GeSi2N4 (space group R3m), at 7.5 GPa by LDA => relative change in volume ΔV/V_0 -2.397 %
wurtzite GaN by r2SCAN => average volume per atom 11.4 Å³/atom [expt.: volume 11.52 Å³/atom (diffraction)]
B4 ZnO, ε = +1% along [0001], all other strain components zero by PBE (remark: doubtful) => orientationally averaged electronic relative permittivity ε_r,∞ 5.753 [expt.: unstrained ZnO (wurtzite, P63mc): electronic permittivity 3.7 (298 K)]
Sn2Se3S (space group R-3m) by MACE-MPA-0 (machine-learned potential) => enthalpy of formation -0.37 eV atom⁻¹
Ru2Ir5Co5 intermetallic (space group P3m1) by r2SCAN => magnetic moment 0.88 μB per atom
KInSn intermetallic (space group F-43m) by PBE+D3(BJ) => average volume per atom 32.9 Å³/atom
cesium hafnium zirconium bromide Cs2HfZrBr6 (space group P-3m1) by PET-OMat-S (machine-learned potential) => arithmetic mean of the Voigt and Reuss shear moduli 8.04 GPa, isotropic Young's modulus in the Voigt–Reuss–Hill (VRH) scheme 20.39 GPa, C11 17.82 GPa, C12 7.31 GPa, C13 9.69 GPa, C33 61.80 GPa
MgHfSi2O7 (space group C2), uniaxial [010] strain of -1.5% by PBE (remark: doubtful) => hole effective mass m_h* harmonically averaged over directions 2.470 m_e
AgCdN (space group P63/mmc) by PBE+D3(BJ) => enthalpy of formation 0.83 eV atom⁻¹
Cs2K3AgO2Te (space group P-4m2) by PBEsol (remark: without LO-TO splitting) => top zone-centre optical mode 524 cm-1
HfV3O8 (space group Cmmm) by PBEsol (remark: doubtful: it includes the strain energy of another functional's geometry) => enthalpy of formation -2.78 eV atom⁻¹
cadmium zinc indium oxide CdZnIn4O8 (space group F-43m), uniaxial [001] strain of +1.5% by PBE => average volume per atom 14.0 Å³/atom